Crystal, Symmetry, System, Functional, Remark, Result, experimental value
Hf3Mn2GaN, Imma, -, DFT-r2SCAN, the magnetic order is undecided, maximum atomic magnetic moment μ_max 3.36 μ_B; J_s 0.00 T; abs((N_↑ − N_↓)/(N_↑ + N_↓)) at E_F 0.00 %; energy of the lowest non-ferromagnetic order relative to the ferromagnetic state -86.6 meV per magnetic atom, -
CoSnF7 (cobalt tin fluoride), C2221, -, r2SCAN+U+rVV10, -, calculated density 4.72 g cm⁻³; energy above the convex hull of competing phases 20 meV/atom, -
Sr3TaO5 (strontium tantalum oxide), R-3, -, DFT-r2SCAN, -, V/N 16.3 Å³ per atom, -
MoF3 (molybdenum fluoride), Cmcm, -, r2SCAN+U, -, calculated minimum direct energy gap 4.07 eV, -
Sr3Ti2VN6, P4/nmm, "double counting: fixed, bands: pbesol, kelvin: 600", PBEsol+DMFT at 600 K with a fixed double counting, -, relative DMFT spectral weight of the magnetic ions at the poorer gap edge (taken as 0 for no gap or a gap set by a wide band) 0.00 %, -
MgFe2O4, Fd-3m, -, DFT-r2SCAN, -, V/N 10.8 Å³ per atom, volume = 10.43 Å³/atom (diffraction)
BeCN2, Pc, -, DFT-HSE06, -, calculated minimum direct energy gap 3.48 eV, -
Cu2HgBeO5 (copper mercury beryllium oxide), P21/c, -, r2SCAN+rVV10, -, enthalpy of formation -1.08 eV/atom, -
Gd2NbO5 (gadolinium niobium oxide), Pnma, -, DFT-r2SCAN, the magnetic order is undecided, magnetization M 0.00 μB per atom, -
O6RhSbTe, P-1, -, r2SCAN+rVV10, -, V/N 11.9 Å³ per atom, -
Ta2SiO7, C2, -, r2SCAN+rVV10, -, enthalpy of formation -3.10 eV/atom, -
B8O3S6, C2, no spin, r2SCAN+rVV10, -, bulk elastic modulus 44 GPa, -